DFT results

Compound; Space group; Case; Theory; Remark; Result; experiment
fluorite-type PtGa2; -; biaxial ε∥ = +1%, (110) plane; DFT (PBEsol); -; "near-Fermi-level density of states (DOS, window half-width ≈ 0.2 eV) 0.383 states/eV per atom; avg. Fermi velocity vF 10.40 10⁵ m/s; intraband plasma frequency ωp (isotropic average) 8.231 eV; mean ρ0 × λ over crystal directions 8.106 10⁻¹⁶ Ω m²; direction-averaged in-plane stress σip (positive for tension) 1.058 GPa"; -
trigonal Ag2In3; P-3m1, No. 164; -; DFT (r2SCAN); -; "near-Fermi-level density of states (DOS, window half-width ≈ 0.2 eV) 0.366 states/eV per atom; intraband plasma frequency ωp (isotropic average) 7.551 eV; ωp (basal plane) 7.384 eV; intraband plasma energy for polarisation parallel to the c axis 7.876 eV; mean ρ0 × λ over crystal directions 11.06 10⁻¹⁶ Ω m²; bulk resistivity × MFP, basal plane 11.65 10⁻¹⁶ Ω m²"; -
beta1-Ni3Si; -; -; DFT (r2SCAN); doubtful; near-Fermi-level density of states (DOS, window half-width ≈ 0.2 eV) 0.464 states/eV per atom; -
tetragonal ordered TiTa0.5Nb0.5C2; P4/mmm, No. 123; cell parameters taken from Hf2TaNbC4; DFT (PBEsol); -; near-Fermi-level density of states (DOS, window half-width ≈ 0.2 eV) 0.337 states/eV per atom; -
hexagonal VNbN2; P-6m2, No. 187; cell parameters taken from HfNbN2; revPBE; -; "near-Fermi-level density of states (DOS, window half-width ≈ 0.2 eV) 0.445 states/eV per atom; avg. Fermi velocity vF 2.572 10⁵ m/s"; -
tetragonal CaSi2; -; -; DFT (PBEsol); -; "near-Fermi-level density of states (DOS, window half-width ≈ 0.2 eV) 0.262 states/eV per atom; GH 34.86 GPa; E_Hill 88.80 GPa; elastic stiffness constant C11 80.29 GPa; elastic stiffness constant C12 51.49 GPa; elastic stiffness constant C13 41.60 GPa"; -
cubic ordered MoGe0.5Si0.5; Fm-3m, No. 225; cell parameters taken from Ru2GeSi; DFT (PBEsol); -; "near-Fermi-level density of states (DOS, window half-width ≈ 0.2 eV) 1.027 states/eV per atom; avg. Fermi velocity vF 4.787 10⁵ m/s; maximum atom-resolved spin moment 0.000 μB; intraband plasma frequency ωp (isotropic average) 8.388 eV; mean ρ0 × λ over crystal directions 4.068 10⁻¹⁶ Ω m²"; -
NaHgF2; R-3m; -; DFT (LDA); -; "near-Fermi-level density of states (DOS, window half-width ≈ 0.2 eV) 0.254 states/eV per atom; avg. Fermi velocity vF 3.658 10⁵ m/s"; -
NiB; Cmcm; +3% biaxial strain in the (001) plane; DFT (r2SCAN); -; "near-Fermi-level density of states (DOS, window half-width ≈ 0.2 eV) 0.285 states/eV per atom; avg. Fermi velocity vF 4.614 10⁵ m/s; intraband plasma frequency ωp (isotropic average) 4.985 eV; mean ρ0 × λ over crystal directions 10.82 10⁻¹⁶ Ω m²; E_strained − E_unstrained 19.42 meV atom⁻¹; direction-averaged in-plane stress σip (positive for tension) 12.57 GPa"; -
TiN; -; under an applied pressure of 7.5 GPa; DFT (r2SCAN); -; "near-Fermi-level density of states (DOS, window half-width ≈ 0.2 eV) 0.397 states/eV per atom; avg. Fermi velocity vF 7.457 10⁵ m/s"; -
rock-salt HfN; Fm-3m; at 3 GPa; DFT (LDA); -; "near-Fermi-level density of states (DOS, window half-width ≈ 0.2 eV) 0.290 states/eV per atom; avg. Fermi velocity vF 11.34 10⁵ m/s"; -
cubic NiWMoAl; F-43m, No. 216; cell parameters taken from TiWMoAl; DFT (r2SCAN); doubtful: the cells may be in different spin or electronic states, so their differences needn't come from the stated change; "near-Fermi-level density of states (DOS, window half-width ≈ 0.2 eV) 0.365 states/eV per atom; avg. Fermi velocity vF 4.264 10⁵ m/s; intraband plasma frequency ωp (isotropic average) 3.659 eV; mean ρ0 × λ over crystal directions 19.94 10⁻¹⁶ Ω m²"; -
hexagonal close-packed Y; -; -; PBEsol+SOC; -; "near-Fermi-level density of states (DOS, window half-width ≈ 0.2 eV) 1.950 states/eV per atom; avg. Fermi velocity vF 2.584 10⁵ m/s"; -
γ''-NbNi3; I4/mmm; -; DFT (LDA); -; "near-Fermi-level density of states (DOS, window half-width ≈ 0.2 eV) 0.399 states/eV per atom; avg. Fermi velocity vF 4.188 10⁵ m/s"; -
CsCl-type RhAl; -; cell parameters taken from RhGa; DFT (PBEsol); -; "near-Fermi-level density of states (DOS, window half-width ≈ 0.2 eV) 0.316 states/eV per atom; avg. Fermi velocity vF 5.179 10⁵ m/s"; -
FeSi-type PtAl; -; -; LDA (VWN); -; near-Fermi-level density of states (DOS, window half-width ≈ 0.2 eV) 0.168 states/eV per atom; -
IrCu; P-6m2; -; DFT (PBEsol); -; "near-Fermi-level density of states (DOS, window half-width ≈ 0.2 eV) 1.174 states/eV per atom; avg. Fermi velocity vF 3.009 10⁵ m/s; GH 98.64 GPa; E_Hill 263.5 GPa; elastic stiffness constant C11 475.5 GPa; elastic stiffness constant C12 219.7 GPa"; -
fcc Ca; -; +2% (111) biaxial strain, out-of-plane dimension fixed; DFT (PBE); -; "near-Fermi-level density of states (DOS, window half-width ≈ 0.2 eV) 1.195 states/eV per atom; avg. Fermi velocity vF 4.293 10⁵ m/s; intraband plasma frequency ωp (isotropic average) 4.620 eV; intraband plasma energy for polarisation parallel to the c axis 4.261 eV; mean ρ0 × λ over crystal directions 11.83 10⁻¹⁶ Ω m²; bulk resistivity × MFP, basal plane 11.17 10⁻¹⁶ Ω m²"; -
tetragonal CaCu2Si2; I4/mmm, No. 139; cell parameters taken from SrCu2Si2; DFT (PBEsol); -; near-Fermi-level density of states (DOS, window half-width ≈ 0.2 eV) 0.312 states/eV per atom; -
Ag; -; biaxial ε∥ = +1.5%, (001) plane; DFT (LDA); -; "near-Fermi-level density of states (DOS, window half-width ≈ 0.2 eV) 0.252 states/eV per atom; avg. Fermi velocity vF 14.71 10⁵ m/s; intraband plasma frequency ωp (isotropic average) 9.415 eV; ωp (basal plane) 9.422 eV; intraband plasma energy for polarisation parallel to the c axis 9.400 eV; mean ρ0 × λ over crystal directions 8.252 10⁻¹⁶ Ω m²"; unstrained Ag (Fm-3m): plasma energy = 9.01 eV (Drude fit by eye to infrared optical constants), plasma energy = 9.01 eV, plasma energy = 9.1 eV (300 K, infrared Drude fit)
hexagonal TaHf2N3; P-6m2, No. 187; -; DFT (r2SCAN); -; near-Fermi-level density of states (DOS, window half-width ≈ 0.2 eV) 0.580 states/eV per atom; -
B2 IrAl; -; under an applied pressure of 6 GPa; DFT (PBEsol); doubtful; near-Fermi-level density of states (DOS, window half-width ≈ 0.2 eV) 0.217 states/eV per atom; -
face-centered cubic Rb; -; -; AM05; -; "near-Fermi-level density of states (DOS, window half-width ≈ 0.2 eV) 0.750 states/eV per atom; avg. Fermi velocity vF 7.966 10⁵ m/s; intraband plasma frequency ωp (isotropic average) 4.301 eV; mean ρ0 × λ over crystal directions 22.44 10⁻¹⁶ Ω m²; E − E_bcc 29.51 meV atom⁻¹"; Rb (Im-3m): plasma energy = 3.65 eV (from optical plasma edge, core polarisation neglected)
Be; P63/mmc; at 6 GPa; DFT (PBE); -; "near-Fermi-level density of states (DOS, window half-width ≈ 0.2 eV) 0.058 states/eV per atom; GH 170.4 GPa; E_Hill 367.0 GPa; elastic stiffness constant C11 353.1 GPa; elastic stiffness constant C12 45.62 GPa; elastic stiffness constant C13 20.52 GPa"; "Be (P63/mmc) at ambient pressure: shear modulus = 147 GPa (isotropic); Be (hcp, P63/mmc) at ambient pressure: Young's modulus = 300 GPa, C11 = 292.3 GPa (single crystal), C12 = 26.7 GPa (single crystal, 298 K), C13 = 14 GPa (single crystal, 298 K)"
tetragonal HfRhCoAl; P4mm, No. 99; -; WC; -; "near-Fermi-level density of states (DOS, window half-width ≈ 0.2 eV) 0.528 states/eV per atom; avg. Fermi velocity vF 3.611 10⁵ m/s"; -
hexagonal Lu; P6_3/mmc, No. 194; -; DFT (PBE); -; "near-Fermi-level density of states (DOS, window half-width ≈ 0.2 eV) 1.732 states/eV per atom; avg. Fermi velocity vF 2.895 10⁵ m/s"; -
NiAs-type ScTe; P63/mmc; -1.2% uniaxial strain along [0001]; DFT (PBE); -; "near-Fermi-level density of states (DOS, window half-width ≈ 0.2 eV) 0.796 states/eV per atom; avg. Fermi velocity vF 3.319 10⁵ m/s; E_strained − E_unstrained 0.434 meV atom⁻¹; uniaxial tensile stress (negative in compression) -0.503 GPa"; -
Nb; -; under an applied pressure of 6 GPa; LDA (VWN); -; "near-Fermi-level density of states (DOS, window half-width ≈ 0.2 eV) 1.487 states/eV per atom; avg. Fermi velocity vF 5.757 10⁵ m/s"; -
delta-Al3Ni2; P-3m1, No. 164; under an applied pressure of 4 GPa; DFT (PBE); -; near-Fermi-level density of states (DOS, window half-width ≈ 0.2 eV) 0.266 states/eV per atom; -
cubic AgMgPdSn; F-43m, No. 216; -; DFT (PBEsol); -; "near-Fermi-level density of states (DOS, window half-width ≈ 0.2 eV) 0.259 states/eV per atom; avg. Fermi velocity vF 10.81 10⁵ m/s; GH 26.44 GPa; E_Hill 73.01 GPa; elastic stiffness constant C11 112.5 GPa; elastic stiffness constant C12 97.04 GPa"; -
TaWMo; I4mm; -; DFT (PBEsol); -; "near-Fermi-level density of states (DOS, window half-width ≈ 0.2 eV) 0.377 states/eV per atom; avg. Fermi velocity vF 8.263 10⁵ m/s; intraband plasma frequency ωp (isotropic average) 7.006 eV; ωp (basal plane) 7.218 eV; intraband plasma energy for polarisation parallel to the c axis 6.562 eV; mean ρ0 × λ over crystal directions 9.333 10⁻¹⁶ Ω m²"; -
cubic WRe; Pm-3m, No. 221; -; DFT (r2SCAN); -; near-Fermi-level density of states (DOS, window half-width ≈ 0.2 eV) 0.809 states/eV per atom; -